Calculated properties

formula; symmetry; case; experimental value; method; remark; result
2H-niobium disulphide; P6₃/mmc; biaxially strained by +2.25% in the (0001) plane; -; GFN1-xTB (tight binding); doubtful: it relaxed to a cell whose proportions differ from the given one's by over 8%; "near-Fermi-level density of states (DOS, window half-width ≈ 0.2 eV) 1.518 states/eV per atom; strain-induced change in total energy 7.971 meV per atom; average in-plane stress (tensile positive) 3.046 GPa"
Re₃Se₂Te₄; P6̄m2; -; -; r²SCAN+rVV10; -; "near-Fermi-level density of states (DOS, window half-width ≈ 0.2 eV) 0.533 states/eV per atom; spin polarisation of the electronic states near the Fermi level 60.78 %; largest atomic spin magnetic moment 1.020 Bohr magnetons"
TiCo₂Al₅; I4/mmm; -; -; WC; -; near-Fermi-level density of states (DOS, window half-width ≈ 0.2 eV) 0.516 states/eV per atom
Ca₃PdGa₃Ge₂; P6̄2m; biaxially strained by +2% in the (0001) plane; -; v2-sregTM; -; near-Fermi-level density of states (DOS, window half-width ≈ 0.2 eV) 0.304 states/eV per atom
YSc2As3; I4/mmm; -; -; DFT (r2SCAN); -; near-Fermi-level density of states (DOS, window half-width ≈ 0.2 eV) 0.093 states/eV per atom
TaSSe; -; isolated sheet, +2% uniaxial strain along the shortest lattice vector; -; DFT (r2SCAN); -; "near-Fermi-level density of states (DOS, window half-width ≈ 0.2 eV) 0.800 states/eV per atom; strain-induced change in total energy 4.063 meV per atom; uniaxial membrane stress (negative in compression) 1.945 N/m"
Cd3SbBr3; Pm-3m; -3.6% biaxial strain in the (111) plane; -; DFT (r2SCAN); -; "near-Fermi-level density of states (DOS, window half-width ≈ 0.2 eV) 0.119 states/eV per atom; strain-induced change in total energy 16.70 meV per atom; average in-plane stress (tensile positive) -2.563 GPa"
BaSn₅; P6/mmm; -; -; rev-vdW-DF2; doubtful; near-Fermi-level density of states (DOS, window half-width ≈ 0.2 eV) 0.461 states/eV per atom
niobium(IV) carbide (NbC); P6̄m2; -0.8% strain applied along the [0001] axis; -; DFT (PBEsol); -; "near-Fermi-level density of states (DOS, window half-width ≈ 0.2 eV) 0.813 states/eV per atom; mean carrier speed at the Fermi energy 3.666 10⁵ m/s; strain-induced change in total energy 1.614 meV per atom; stress along the uniaxial loading direction (positive for tension) -5.362 GPa"
tricopper antimonide (Cu₃Sb); Pm3̄m; -; -; DFT (PBEsol); -; "near-Fermi-level density of states (DOS, window half-width ≈ 0.2 eV) 0.275 states/eV per atom; mean carrier speed at the Fermi energy 10.02 10⁵ m/s"
Mo₂IrAg₂Pt₃; Pmm2; -3% [001] uniaxial strain, lateral dimensions fixed; -; MS0; -; near-Fermi-level density of states (DOS, window half-width ≈ 0.2 eV) 0.855 states/eV per atom
Bi₂Au₂Sn; P3m1; -; -; DFT (PBEsol); doubtful: it relaxed to a cell whose proportions differ from the given one's by over 8%; near-Fermi-level density of states (DOS, window half-width ≈ 0.2 eV) 0.482 states/eV per atom
Cu₂Bi; P6₃/mmc; -; -; LAK; -; near-Fermi-level density of states (DOS, window half-width ≈ 0.2 eV) 0.353 states/eV per atom
CsCl-type VRu; -; -; -; r²SCAN+rVV10; -; "near-Fermi-level density of states (DOS, window half-width ≈ 0.2 eV) 1.551 states/eV per atom; mean carrier speed at the Fermi energy 3.205 10⁵ m/s"
Y₂GaAl₄Si; Amm2; -; -; OFR2; -; near-Fermi-level density of states (DOS, window half-width ≈ 0.2 eV) 0.240 states/eV per atom
Zr₂CoGe; P2₁/m; biaxially strained by +0.5% in the (010) plane; -; DFT (r2SCAN); -; "near-Fermi-level density of states (DOS, window half-width ≈ 0.2 eV) 0.916 states/eV per atom; strain-induced change in total energy 0.457 meV per atom; average in-plane stress (tensile positive) 0.819 GPa"
Na₂Hg₂CaBi₂; R3̄m; biaxially strained by +1% in the (0001) plane; -; hybrid DFT (HSE06); -; "near-Fermi-level density of states (DOS, window half-width ≈ 0.2 eV) 0.289 states/eV per atom; strain-induced change in total energy 1.304 meV per atom; average in-plane stress (tensile positive) 0.677 GPa"
ReMn₂Ga; Fm3̄m; -; -; DFT (r2SCAN); doubtful: the average over energy may be far from the value at the Fermi level itself, and can even change the other way; near-Fermi-level density of states (DOS, window half-width ≈ 0.2 eV) 0.518 states/eV per atom
Ba2RuCoO6; Fm-3m; -; -; DFT (PBEsol); -; "near-Fermi-level density of states (DOS, window half-width ≈ 0.2 eV) 0.870 states/eV per atom; spin polarisation of the electronic states near the Fermi level 18.20 %; Voigt–Reuss–Hill shear modulus 71.75 GPa; isotropic Young's modulus in the Voigt–Reuss–Hill (VRH) scheme 186.9 GPa; elastic constant C11 221.0 GPa; elastic constant C12 126.0 GPa"
Ge₃Pb₅; Fmm2; -; -; DFT (LDA); -; near-Fermi-level density of states (DOS, window half-width ≈ 0.2 eV) 0.247 states/eV per atom
Mo; Im-3m; +2.4% uniaxial strain along [001], other dimensions held; -; WC; -; "near-Fermi-level density of states (DOS, window half-width ≈ 0.2 eV) 0.642 states/eV per atom; mean carrier speed at the Fermi energy 7.653 10⁵ m/s"
ordered Sn₀.₇₅Ge₀.₂₅; I4̄2d; -; -; hybrid DFT (HSE06); -; near-Fermi-level density of states (DOS, window half-width ≈ 0.2 eV) 0.409 states/eV per atom
Cu2Sb-type MnAlGe; P4/nmm; +1% uniaxial strain along [100], other dimensions held; unstrained MnAlGe (P4/nmm): ordered moment 1.4 μB (powder, for Mn, neutron diffraction); hybrid DFT (HSE06); -; "near-Fermi-level density of states (DOS, window half-width ≈ 0.2 eV) 0.257 states/eV per atom; spin polarisation of the electronic states near the Fermi level -9.62 %; largest atomic spin magnetic moment 3.871 Bohr magnetons"
ordered Sn₀.₅Ge₀.₅Se₂; C2/m; in the SnPtSe₄ lattice; -; rev-vdW-DF2; -; near-Fermi-level density of states (DOS, window half-width ≈ 0.2 eV) 0.401 states/eV per atom
Y₅CoPd₄; P4/mmm; in the Y₅CoAg₄ lattice; -; DFT (r2SCAN); -; "near-Fermi-level density of states (DOS, window half-width ≈ 0.2 eV) 0.559 states/eV per atom; spin polarisation of the electronic states near the Fermi level 2.59 %; largest atomic spin magnetic moment 1.618 Bohr magnetons"
TaW₃Cu₂; Cmmm; -; -; DFT (PBEsol); -; near-Fermi-level density of states (DOS, window half-width ≈ 0.2 eV) 0.660 states/eV per atom
CoCu4In; F-43m; +1.6% biaxial strain in the (001) plane; -; DFT (LDA); -; "near-Fermi-level density of states (DOS, window half-width ≈ 0.2 eV) 0.821 states/eV per atom; spin polarisation of the electronic states near the Fermi level -49.30 %; largest atomic spin magnetic moment 1.011 Bohr magnetons"
FeSiAl; I4mm; -; -; MGGAC; -; "near-Fermi-level density of states (DOS, window half-width ≈ 0.2 eV) 0.163 states/eV per atom; mean carrier speed at the Fermi energy 5.473 10⁵ m/s; spin polarisation of the electronic states near the Fermi level 100 %; largest atomic spin magnetic moment 1.269 Bohr magnetons"
PdS2; Pnnm; +3.6% biaxial strain in the (100) plane; -; revTPSS; -; near-Fermi-level density of states (DOS, window half-width ≈ 0.2 eV) 0.573 states/eV per atom
nickel ditelluride (NiTe₂); R3̄m; -; -; HSE12s; -; "near-Fermi-level density of states (DOS, window half-width ≈ 0.2 eV) 0.441 states/eV per atom; mean carrier speed at the Fermi energy 5.550 10⁵ m/s"
molybdenum mononitride (MoN); P6₃/mmc; sheared by +4.5% between the [0001] and [112̄0] axes; -; r²SCAN+SOC; -; "near-Fermi-level density of states (DOS, window half-width ≈ 0.2 eV) 0.368 states/eV per atom; strain-induced change in total energy 14.58 meV per atom; shear stress 10.40 GPa"
Ir₇Ga; Fm3̄m; -; -; rev-vdW-DF2; doubtful; near-Fermi-level density of states (DOS, window half-width ≈ 0.2 eV) 0.825 states/eV per atom